Calculated properties

MnAsO$_{4}$ (manganese(III) arsenate) (P$\bar{1}$) / r²SCAN+U / volume per atom 12.7 Å³/atom [lab value: MnAsO4 (P21/c): volume = 11.89 Å³/atom (293 K, diffraction)]